Calculated properties

Crystal	Symmetry	Case	Functional	Remark	Result	experimental value
hR24-tungsten triboride	R-3m, #166	dilute Y impurity	r²SCAN	-	ΔH_sol(Y on B site) 1.25 eV; solution energy of Y on the B site at saturation 3.96 eV; volume change per Y atom substituting for B 10.0 Å^3; binding energy between a vacancy and substitutional yttrium on the boron site 1.33 eV	-
Pd2SrY	P4/mmm, #123	-	r2SCAN+rVV10	-	rigidity modulus 27 GPa; Young's modulus E 72 GPa	-
PdTc3(21-30) surface	P63/mmc, #194	-	r²SCAN	-	γ_surf 2.72 J/m²	-
HfSn	P213, #198	-	r2SCAN+rVV10, for its lowest face	-	E_surf 1.41 J/m²; electron work function 4.53 eV	-
CaLu2Te4	P2/m	-	r²SCAN	-	K0 36 GPa	-
LiYbO2 (lithium ytterbium oxide)	I41/amd, #141	-	HSE	-	computed lowest direct bandgap 4.82 eV	-
BaPd5Si2(1 0 0) surface	Immm, #71	-	r²SCAN	-	work function 3.75 eV	-
CSiTi3	Cmcm, #63	-	r²SCAN	-	V/N 13.5 A^3/atom	-
BaSnF6	R-3	K on Ba's site	the study of a defect in DD-RSH-CAM (with r2SCAN's lattice and size correction)	-	donor level below the CBM (DD-RSH-CAM) 8.97 eV; DD-RSH-CAM acceptor transition level of the defect relative to the valence band maximum 3.69 eV; depth of the deepest CTL from the closest band edge (DD-RSH-CAM functional) 3.69 eV	-
La15O72Si24Y	P1, #1	-	r²SCAN	-	V/N 14.4 A^3/atom	-
In2S5(2 0 -1) surface	C2/m, #12	-	r2SCAN+rVV10	-	γ_surf 0.15 J/m²	-
CuGe24P6Si32W	P1, #1	-	r²SCAN	-	ρ 3.82 g/cm^3; energy relative to competing phases 115 meV per atom; cohesive energy 4.23 eV/atom; DOS at EF 0.00 per eV per atom	-
Pd7B3	P63mc	interstitial Cl	r²SCAN	with one B atom pushed out of its site, with the framework broken	single-atom chlorine binding energy in the host -2.70 eV	-
ScHf3O	Pm-3m	-	r²SCAN	-	enthalpy of formation -1.05 eV/atom	-
AlW3(2 1 1) surface	Pm-3n, #223	-	r²SCAN	-	work function 4.45 eV	-
Sr3Al2O6	R-3m	-	G0W0 with spin-orbit coupling	-	computed Eg 5.99 eV	Sr3Al2O6 (Pa-3): band gap 6.3 eV
La4Pt4Sr	I4/m, #87	-	r²SCAN	-	ρ 8.53 g/cm^3; cohesive energy 5.57 eV/atom; DOS at EF 0.65 per eV per atom	-
GePtS	Pca21, #29	-	r²SCAN	-	enthalpy of formation -0.68 eV/atom	-
D03 Ta3W	Fm-3m, #225	dilute As impurity	r²SCAN	-	E_sol(As) -0.44 eV; solution enthalpy ΔH_sol of As at the solid solubility limit 1.13 eV; misfit volume of As -2.6 Å^3	-
diopside (CaMgSi2O6)	C2/c	(110) surface	DD-RSH-CAM, as a correction to r2SCAN	-	depth of the valence band maximum below the vacuum level from DD-RSH-CAM 10.09 eV; electron affinity χ calculated with DD-RSH-CAM 0.83 eV	-
BiLiO2	P4/nmm, #129	-	vdW-DF3-opt2	-	V/N 13.9 A^3/atom	BiLiO2 (Ibam): volume 14.51 Å³/atom (diffraction)
AlLu8O32Y7	Cm, #8	-	r²SCAN	-	enthalpy of formation -3.14 eV/atom	-
ordered Ga0.5Al0.5N	P3m1, #156	-	QSGW with the vertex	-	bandgap Eg (QSGW + vertex) 5.06 eV; minimum direct band gap from QSGW with vertex corrections 5.06 eV	-
B3LaO10Sr4(0 0 1) surface	Cm, #8	-	r²SCAN	-	γ_surf 0.91 J/m²	-